Calculated properties

Q: What does r2SCAN+SOC give for ordered Mo0.375W0.625 (Pmm2, No. 25)?
A: The density of states within about 0.2 eV of the Fermi energy is 0.376 states/eV per atom.

Task: estimate the r2SCAN+D3(BJ)-ATM result for Al1 Ca2 Zn1 (Cmcm, No. 63).
Answer: V/N 24.4 Å^3/atom

Q: What does MACE-MPA-0 (machine-learned potential) give for Au1 Li1 Pt4 Zn6 (I4/mmm, No. 139)?
A: The min. optical phonon freq. at Γ (imag. as negative) is 52.39 cm-1.

Q: What does PBEsol give for As1 B4 P1 Sb2 (R3m, No. 160)?
A: The formation energy is 0.18 eV/atom.

Task: estimate the HSE12s result for Co1 Ir1 W2 (I4/mmm, No. 139).
Answer: bulk modulus B0 338 GPa

Q: What does LDA give for Mo2 N5 Ta1 W2 (P3m1, No. 156)?
A: The V/N is 10.0 Å^3/atom.

Q: What does DD-r2SCANH give for Cu1 H6 Ir1 K2 (P-3m1, No. 164) (ε_biax = +0.5% in the (0001) plane)?
A: The theoretical band gap is 4.53 eV.

Task: estimate the PBEsol result for Bi1 In1 (F-43m, No. 216).
Answer: V/N 38.0 Å^3/atom
When Bi1 In1 (P4/nmm) is measured, the volume is 29.88 Å³/atom (diffraction).

Task: estimate the Stillinger-Weber (force field) result for Hg7 Se3 Te4 (R3m, No. 160).
Answer: min. optical phonon freq. at Γ (imag. as negative) 16.69 cm-1

Q: What does LDA give for Cl1 Cs1 O3 (R3m, No. 160) (cell parameters taken from CsO3Br)?
A: The theoretical band gap is 4.66 eV.

Q: What does r2SCAN give for In2 La5 Lu1 N2 (I4/mmm, No. 139)?
A: The min. optical phonon freq. at Γ (imag. as negative) is 32.56 cm-1.

Task: estimate the LDA result for Cu2YBiO6 (R3) (remark: doubtful: it includes the strain energy of another functional's geometry).
Answer: formation energy -1.68 eV/atom